Task: estimate the mBEEF result for hexagonal ordered Ta<sub>0.5</sub>Nb<sub>0.5</sub>WP<sub>2</sub> (P-6m2).
Answer: V/N 15 Å³ per atom

Task: estimate the r²SCAN result for In4GaSb5 (Imm2).
Answer: lattice constant a 4.585 Å, b-axis lattice constant 22.88 Å, cell parameter along the c axis 6.458 Å, theoretical density 5.577 g/cm³, mean NN distance 2.767 Å and min. Sb–1NN distance 2.665 Å

Q: What does PBEsol give for L12 TiPd<sub>3</sub> (remark: doubtful: the average over energy may be far from the value at the Fermi level itself, and can even change the other way)?
A: The electronic DOS in a window of about ±0.2 eV centered on the Fermi energy is 0.557 states/eV per atom.

Task: estimate the HSE06 result for IrCrO4 (Cmmm) (remark: doubtful).
Answer: largest local magnetic moment (spin contribution) 2.649 Bohr magnetons

Task: estimate the revTPSS result for tetragonal ordered Sr<sub>0.5</sub>Ca<sub>0.5</sub>O (I4<sub>1</sub>/amd).
Answer: conduction-band effective mass 0.53 mₑ

Q: What does SOGGA give for KLiZnS2 (I-4m2)?
A: The ΔH<sub>f</sub> is -1.1 eV per atom.

Q: What does r²SCAN give for tetragonal Al1 Au1 Te4 Zn2 (I-42m)?
A: The hole effective mass m<sub>h</sub>* harmonically averaged over directions is 0.250 mₑ.

Q: What does r²SCAN give for tetragonal ordered Ba<sub>0.5</sub>Sr<sub>0.5</sub>CdSi<sub>0.75</sub>Ge<sub>0.25</sub> (I4mm) (lattice parameters set to Ba<sub>2</sub>Sr<sub>2</sub>Mg<sub>4</sub>Si<sub>3</sub>Ge values)?
A: The electronic DOS in a window of about ±0.4 eV centered on the Fermi energy is 0.165 states/eV per atom.

Task: estimate the r²SCAN result for rock-salt SrO (Fm-3m) (+1.5% uniaxial strain along [001]) (remark: without LO-TO splitting).
Answer: highest optical phonon frequency at Γ 226 1/cm
As measured, unstrained SrO (Fm-3m) has a highest zone-centre phonon of 224 cm⁻¹.

Q: What does HSE06 give for trigonal Al1 As2 Ga2 N1 (P3m1)?
A: The ΔH<sub>f</sub> is -0.2 eV per atom.

Q: What does PBEsol give for rhombohedral Ag1 La2 Ni1 (R3m)?
A: The Debye temperature derived from elastic moduli is 137.6 K.

Task: estimate the r2SCAN+D4 result for rhombohedral Mg1 S1 (R3m).
Answer: lowest optical phonon frequency at Γ (imaginary shown as negative) 78.67 1/cm, mean clamped-ion dielectric constant 3.763, static refractive index n(0) averaged over directions 1.940 and Δn (n<sub>e</sub> − n<sub>o</sub>) 0.015
When Mg1 S1 (halite structure, Fm-3m) is measured, the refractive index is 2.27 (at 589 nm). When Mg1 S1 (rock salt, Fm-3m) is measured, the electronic permittivity is 5.1.

Task: estimate the PBEsol result for orthorhombic ordered Hf<sub>0.5</sub>Ti<sub>0.5</sub>O<sub>2</sub> (Pmc2<sub>1</sub>) (remark: without LO-TO splitting).
Answer: highest optical phonon frequency at Γ 972 1/cm

Q: What does HSE06 give for orthorhombic Pb1 Se5 Zn4 (Imm2)?
A: The calculated band-gap energy is 1.8 eV.

Task: estimate the PBEsol result for Ti6Si2P (P-62m).
Answer: V/N 15 Å³ per atom

Task: estimate the r²SCAN result for tetragonal Mo1 Nb6 Zn1 (I4/mmm).
Answer: calculated band-gap energy 0.0 eV

Task: estimate the PBEsol result for tetragonal Ca1 La2 Zn1 (P4/mmm) (-0.8% equibiaxial strain in (100)) (remark: without LO-TO splitting).
Answer: highest optical phonon frequency at Γ 144 1/cm

Task: estimate the r2SCAN+rVV10 result for orthorhombic Cu1 O4 Sn3 (Amm2).
Answer: electronic DOS in a window of about ±0.2 eV centered on the Fermi energy 0.234 states/eV per atom

Task: estimate the r2SCAN+D3(BJ) result for β-V<sub>2</sub>O<sub>5</sub> (+2.4% strain along the [100] axis, no transverse cell relaxation).
Answer: calculated band-gap energy 1.8 eV
In the lab, unstrained V2O5 (Pmmn) shows a band gap of 2.23 eV.

Task: estimate the SevenNet-l3i5 (machine-learned potential) result for rhombohedral Al4 In1 N2 P3 (R3m).
Answer: B<sub>0</sub> 88 GPa

Q: What does PET-OMAD-S (machine-learned potential) give for tetragonal Al1 Cu1 Nb2 (I4/mmm) (remark: doubtful: it relaxed to a cell whose proportions differ from the given one's by over 8%; without LO-TO splitting)?
A: The highest optical phonon frequency at Γ is 347 1/cm.

Task: estimate the MACE-MPA-0+D3(BJ) (machine-learned potential) result for rhombohedral Se1 Te5 Zn6 (R3).
Answer: lowest optical phonon frequency at Γ (imaginary shown as negative) 38.51 1/cm

Task: estimate the LDA result for KRb3Cl4F4 (Amm2) (remark: doubtful: it includes the strain energy of another functional's geometry).
Answer: ΔH<sub>f</sub> -2.0 eV per atom

Task: estimate the PBEsol0 result for cubic Cs2 Ir1 Li1 O6 (Fm-3m).
Answer: calculated band-gap energy 2.1 eV

Q: What does BLYP give for Ba2ZnF6 (P-3m1)?
A: The calculated band-gap energy is 6.0 eV.

Task: estimate the rev-vdW-DF2 result for La2Pd2SiAs (P-6m2).
Answer: ΔH<sub>f</sub> -1.1 eV per atom

Task: estimate the r2SCAN+rVV10 result for BeTe (P-3m1).
Answer: V/N 24 Å³ per atom

Q: What does PET-MAD-S 1.6 (machine-learned potential) give for Hf8Ir2AgAu (I4/mmm)?
A: The polycrystalline transverse sound velocity is 1.797 km s⁻¹ and the Debye temperature derived from elastic moduli is 222.8 K.

Task: estimate the MACE-MPA-0 (machine-learned potential) result for rhombohedral Na2 O6 Sn1 Te1 (R3) ([0001] axis strained uniaxially by +1%).
Answer: strain energy per atom 0.335 meV atom⁻¹ and tension-positive uniaxial stress 0.783 GPa

Task: estimate the PBEsol+D3(BJ) result for diamond cubic Sn ((001) plane strained biaxially by +4.5%, remaining dimensions unchanged).
Answer: electronic DOS in a window of about ±0.2 eV centered on the Fermi energy 0.102 states/eV per atom, strain energy per atom 37.77 meV atom⁻¹ and ⟨σ<sub>∥</sub>⟩ (tension positive) 3.605 GPa

Task: estimate the r²SCAN result for monoclinic Ag1 Au1 La2 O6 (Pm).
Answer: mean clamped-ion dielectric constant 5.782 and static refractive index n(0) averaged over directions 2.405

Q: What does PET-OMat-S (machine-learned potential) give for Zn3Al (P-1)?
A: The V/N is 16 Å³ per atom.